DFT results

SrTiN2 (space group P4/nmm, no. 129) by HSE06 → net spin moment 0.0 μB per atom
Zn2AlO2N (space group Cmc2_1, no. 36), neutral Zn vacancy defect by r2SCAN → total magnetic moment difference (cell with one vacancy minus perfect cell) 1.78 Bohr magnetons
Na5Hf2F13 (space group C2/m) by r2SCAN → mean atomic volume 13 A^3/atom [expt.: volume 13.40 Å³/atom (293 K, diffraction)]
La16TcO16Se3S8 (space group Cm, no. 8) by r2SCAN → ρ_calc 5.53 g cm⁻³, energy above the convex hull of competing phases 144 meV per atom, cohesion energy 6.36 eV/atom
Cu4TiS4 (space group I-42m, no. 121) by r2SCAN+rVV10 → bulk modulus B0 89 GPa
MgCuSn3 (space group Cmmm) by r2SCAN → ρ_calc 6.08 g cm⁻³, energy above the convex hull of competing phases 246 meV per atom, cohesion energy 2.94 eV/atom, N(EF) 0.36 per eV per atom
calcium ferrite-type strontium indium oxide, Fe at the In position by r2SCAN, against HSE06's band edges → depth of the donor charge transition level from the CBM 1.99 eV, deepest defect transition level, from the nearer of the VBM and CBM 1.47 eV
Tl2F3 (space group C2/m, no. 12) by r2SCAN → heat of formation -1.9 eV/atom
NiCu4Al5 (space group C2/m), (100) surface, no spin by r2SCAN → surface energy γ 1.8 J/m^2
GdHg2 (space group P6/mmm, no. 191) by r2SCAN → mean atomic volume 24 A^3/atom
LiMg15 (space group P-6m2, no. 187) by r2SCAN → proportion of the equilibrium crystal habit covered by {0001} faces 21.2 %
Ho2In (space group P63/mmc) by r2SCAN (remark: 4f levels left out) → theoretical VBM–CBM gap 0.0 eV